DFT results

compound & symmetry & case & functional & V/N [Å³/atom] & expt. \\
\hline
NbZr$_2$YO$_8$ & I$\bar{4}$, tetragonal & - & r2SCAN & 11.7 & - \\
double perovskite LiBa2ReO6 & Fm-3m & - & HSE06 & 13.4 & - \\
NiFeHfSi$_2$ & I$\bar{4}$m2, tetragonal & - & PET-OMat-S (machine-learned potential) & 13.5 & - \\
ZnIrBa$_2$N & P4/mmm, tetragonal & +2% uniaxial strain along [110] & HISS & 25.5 & - \\
GeSi$_7$ & P3m1, trigonal & -1.5% biaxial strain in the (10-10) plane & OFR2 & 19.8 & - \\
Hg3Te2I2 & I213 & - & SevenNet-l3i5 (machine-learned potential) & 38.8 & Hg3Te2I2 (C2/c): volume = 34.77 Å³/atom (diffraction) \\
KMg4Sb3 & R-3m & +1% biaxial strain in the (0001) plane & r2SCAN & 30.9 & - \\
IrV$_6$Ge & Pm$\bar{3}$, cubic & - & r²SCAN-L & 13.5 & - \\